Simulation summary

formula & space group & case & measured & method & remark & result \\
\hline
gallium antimonide & Immm, #71 & - & GaSb (F-43m): Young's modulus = 85 GPa (polycrystal, 298 K); GaSb (phase not stated): shear modulus = 34.2 GPa (isotropic average) & PET-MAD-S 1.6 (machine-learned potential) & - & shear modulus (VRH average) 25.02 GPa; Young's modulus (Voigt–Reuss–Hill average) 65.70 GPa; E − E$_{ZB}$ 323.8 meV/atom \\
Ga$_2$PAs & P$\bar{4}$m2, #115 & on the lattice of In2PAs & - & GFN1-xTB (tight binding) & - & shear modulus (VRH average) 25.43 GPa; Young's modulus (Voigt–Reuss–Hill average) 58.39 GPa; elastic stiffness constant C$_{11}$ 63.72 GPa; elastic stiffness constant C$_{12}$ 6.87 GPa; elastic stiffness constant C$_{13}$ 12.78 GPa; elastic stiffness constant C$_{33}$ 56.59 GPa \\
simple cubic tin & - & - & Sn (β, I41/amd): shear modulus = 18.4 GPa (293 K), Young's modulus = 54 GPa & PET-MAD-S 1.6 (machine-learned potential) & - & shear modulus (VRH average) 24.92 GPa; Young's modulus (Voigt–Reuss–Hill average) 63.10 GPa; elastic stiffness constant C$_{11}$ 106.6 GPa; elastic stiffness constant C$_{12}$ 14.15 GPa; elastic stiffness constant C$_{44}$ 16.05 GPa \\
ZrHfPb$_2$O$_6$ & R3m, #160 & - & - & MACE-MPA-0 (machine-learned potential) & - & shear modulus (VRH average) 57.30 GPa; Young's modulus (Voigt–Reuss–Hill average) 149.3 GPa; elastic stiffness constant C$_{11}$ 231.5 GPa; elastic stiffness constant C$_{12}$ 96.81 GPa; elastic stiffness constant C$_{13}$ 78.02 GPa; elastic stiffness constant C$_{33}$ 179.9 GPa \\
Al$_4$PAs$_2$Sb & I$\bar{4}$2m, #121 & - & - & PET-OMAD-S (machine-learned potential) & - & shear modulus (VRH average) 36.05 GPa; Young's modulus (Voigt–Reuss–Hill average) 91.43 GPa; elastic stiffness constant C$_{11}$ 98.18 GPa; elastic stiffness constant C$_{12}$ 48.84 GPa; elastic stiffness constant C$_{13}$ 50.00 GPa; elastic stiffness constant C$_{33}$ 97.73 GPa \\
Ru$_{12}$Mo$_3$W & Pmm2, #25 & - & - & PET-OMat-S (machine-learned potential) & - & shear modulus (VRH average) 108.6 GPa; Young's modulus (Voigt–Reuss–Hill average) 284.9 GPa \\
Ni$_3$IrSi$_4$ & Pm, #6 & - & - & GFN1-xTB (tight binding) & doubtful: it relaxed to a cell whose proportions differ from the given one's by over 8% & shear modulus (VRH average) 41.40 GPa; Young's modulus (Voigt–Reuss–Hill average) 110.5 GPa; Poisson's ratio (Hill) 0.334; aggregate compressional wave velocity V$_P$ 4.868 km s⁻¹; polycrystalline shear wave velocity 2.430 km s⁻¹; θ$_D$^el 334.9 K \\
FePtMn2 & F-43m & - & - & SevenNet-0 (machine-learned potential) & - & shear modulus (VRH average) 26.13 GPa; Young's modulus (Voigt–Reuss–Hill average) 73.92 GPa; elastic stiffness constant C$_{11}$ 158.0 GPa; elastic stiffness constant C$_{12}$ 136.9 GPa; elastic stiffness constant C$_{44}$ 47.15 GPa; Poisson's ratio (Hill) 0.414 \\
niobium nitride & Fm$\bar{3}$m, #225 & on the lattice of ZrN & unstrained NbN (Fm-3m): shear modulus = 165 GPa (Voigt average of elastic constants measured by neutron scattering), C11 = 608 GPa (295 K, neutron scattering), C12 = 134 GPa (295 K, neutron scattering), C44 = 117 GPa (295 K, neutron scattering), Poisson's ratio = 0.26 (sound velocity); unstrained NbN (cubic, Fm-3m): Young's modulus = 360 GPa (298 K) & SevenNet-l3i5 (machine-learned potential) & - & shear modulus (VRH average) 47.02 GPa; Young's modulus (Voigt–Reuss–Hill average) 131.6 GPa; elastic stiffness constant C$_{11}$ 354.1 GPa; elastic stiffness constant C$_{12}$ 147.8 GPa; elastic stiffness constant C$_{44}$ 26.04 GPa; Poisson's ratio (Hill) 0.399 \\
LuYLa$_2$O$_6$ & Pm, #6 & - & - & MACE-MPA-0 (machine-learned potential) & - & shear modulus (VRH average) 32.03 GPa; Young's modulus (Voigt–Reuss–Hill average) 85.46 GPa; Poisson's ratio (Hill) 0.334; aggregate compressional wave velocity V$_P$ 4.296 km s⁻¹; polycrystalline shear wave velocity 2.145 km s⁻¹; θ$_D$^el 289.2 K \\
Ag3CuNi2Sn2 & Pm & - & - & PET-OMat-S (machine-learned potential) & - & shear modulus (VRH average) 16.06 GPa; Young's modulus (Voigt–Reuss–Hill average) 45.76 GPa; Poisson's ratio (Hill) 0.424; aggregate compressional wave velocity V$_P$ 3.579 km s⁻¹; polycrystalline shear wave velocity 1.299 km s⁻¹; θ$_D$^el 173.7 K \\
chalcopyrite ZnGeAs2 & I-42d & - & - & PBE+D3 & - & shear modulus (VRH average) 38.08 GPa; Young's modulus (Voigt–Reuss–Hill average) 96.70 GPa; elastic stiffness constant C$_{11}$ 103.8 GPa; elastic stiffness constant C$_{12}$ 53.06 GPa; elastic stiffness constant C$_{13}$ 53.12 GPa; elastic stiffness constant C$_{33}$ 103.7 GPa \\
fluorite hafnia & - & - & HfO2 (P21/c): shear modulus = 109.2 GPa (powder, sonic resonance at room temperature); HfO2 (monoclinic, P21/c): Young's modulus = 240 GPa (298 K); HfO2 (phase not stated): Poisson's ratio = 0.2 & MACE-MPA-0+D3(BJ) (machine-learned potential) & - & shear modulus (VRH average) 117.4 GPa; Young's modulus (Voigt–Reuss–Hill average) 306.1 GPa; energy relative to the P21/c phase 55.07 meV/atom; Poisson's ratio (Hill) 0.303; aggregate compressional wave velocity V$_P$ 6.185 km s⁻¹; polycrystalline shear wave velocity 3.287 km s⁻¹ \\
aluminum antimonide & - & - & shear modulus = 31.1 GPa (zincblende, isotropic polycrystal average), Young's modulus = 83 GPa (polycrystal, 298 K), C11 = 89.39 GPa (sphalerite, 300 K, ultrasonic wave propagation), C12 = 44.2 GPa (300 K), C44 = 41.55 GPa (sphalerite, 300 K, ultrasonic wave propagation) & PW91 & - & shear modulus (VRH average) 29.30 GPa; Young's modulus (Voigt–Reuss–Hill average) 73.53 GPa; elastic stiffness constant C$_{11}$ 77.44 GPa; elastic stiffness constant C$_{12}$ 36.20 GPa; elastic stiffness constant C$_{44}$ 37.08 GPa \\
Al$_2$PAs & P3m1, #156 & - & - & PET-OMat-S (machine-learned potential) & - & shear modulus (VRH average) 42.46 GPa; Young's modulus (Voigt–Reuss–Hill average) 107.0 GPa; elastic stiffness constant C$_{11}$ 136.4 GPa; elastic stiffness constant C$_{12}$ 51.67 GPa; elastic stiffness constant C$_{13}$ 34.31 GPa; elastic stiffness constant C$_{33}$ 153.5 GPa \\
VScPb$_2$O$_6$ & P4/mmm, #123 & - & - & PET-OMat-S (machine-learned potential) & - & shear modulus (VRH average) 51.88 GPa; Young's modulus (Voigt–Reuss–Hill average) 138.8 GPa; elastic stiffness constant C$_{11}$ 251.2 GPa; elastic stiffness constant C$_{12}$ 85.51 GPa; elastic stiffness constant C$_{13}$ 87.39 GPa; elastic stiffness constant C$_{33}$ 260.8 GPa \\
Co$_6$WTa & P$\bar{6}$m2, #187 & - & - & MACE-MPA-0 (machine-learned potential) & - & shear modulus (VRH average) 110.0 GPa; Young's modulus (Voigt–Reuss–Hill average) 286.9 GPa; elastic stiffness constant C$_{11}$ 407.0 GPa; elastic stiffness constant C$_{12}$ 170.6 GPa; elastic stiffness constant C$_{13}$ 151.6 GPa; elastic stiffness constant C$_{33}$ 437.8 GPa \\
In$_4$SbP$_3$ & P$\bar{4}$3m, #215 & - & - & PBE+D3(BJ) & - & shear modulus (VRH average) 26.52 GPa; Young's modulus (Voigt–Reuss–Hill average) 68.84 GPa; elastic stiffness constant C$_{11}$ 79.81 GPa; elastic stiffness constant C$_{12}$ 45.20 GPa; elastic stiffness constant C$_{44}$ 35.31 GPa; Poisson's ratio (Hill) 0.298 \\
InCuNa$_2$P$_2$ & P$\bar{4}$m2, #115 & - & - & PBE & doubtful & shear modulus (VRH average) 17.15 GPa; Young's modulus (Voigt–Reuss–Hill average) 45.44 GPa; elastic stiffness constant C$_{11}$ 77.53 GPa; elastic stiffness constant C$_{12}$ 38.93 GPa; elastic stiffness constant C$_{13}$ 21.41 GPa; elastic stiffness constant C$_{33}$ 72.31 GPa \\
NaHgBr2 & R-3m & - & - & PET-OMat-S (machine-learned potential) & - & shear modulus (VRH average) 7.37 GPa; Young's modulus (Voigt–Reuss–Hill average) 19.68 GPa; elastic stiffness constant C$_{11}$ 29.14 GPa; elastic stiffness constant C$_{12}$ 14.22 GPa; elastic stiffness constant C$_{13}$ 15.79 GPa; elastic stiffness constant C$_{33}$ 29.96 GPa \\
SnGaCo$_3$S$_2$ & R$\bar{3}$m, #166 & - & - & PET-OMat-S (machine-learned potential) & - & shear modulus (VRH average) 64.44 GPa; Young's modulus (Voigt–Reuss–Hill average) 161.3 GPa; elastic stiffness constant C$_{11}$ 207.2 GPa; elastic stiffness constant C$_{12}$ 64.01 GPa; elastic stiffness constant C$_{13}$ 55.52 GPa; elastic stiffness constant C$_{33}$ 210.3 GPa \\
SnGeO$_4$ & Cmmm, #65 & - & - & PBEsol & - & shear modulus (VRH average) 106.9 GPa; Young's modulus (Voigt–Reuss–Hill average) 275.4 GPa; Poisson's ratio (Hill) 0.288; aggregate compressional wave velocity V$_P$ 7.402 km s⁻¹; polycrystalline shear wave velocity 4.037 km s⁻¹ \\
Li2GaPTe & P4/mmm & - & - & PET-OMat-S (machine-learned potential) & - & shear modulus (VRH average) 16.47 GPa; Young's modulus (Voigt–Reuss–Hill average) 43.46 GPa; elastic stiffness constant C$_{11}$ 75.55 GPa; elastic stiffness constant C$_{12}$ 66.51 GPa; elastic stiffness constant C$_{13}$ 10.34 GPa; elastic stiffness constant C$_{33}$ 58.98 GPa \\
In$_6$Ag$_3$Cu$_2$Co & P2/m, #10 & - & - & PET-OMat-S (machine-learned potential) & - & shear modulus (VRH average) 20.76 GPa; Young's modulus (Voigt–Reuss–Hill average) 56.64 GPa; Poisson's ratio (Hill) 0.364; aggregate compressional wave velocity V$_P$ 3.506 km s⁻¹; polycrystalline shear wave velocity 1.621 km s⁻¹; θ$_D$^el 197.1 K \\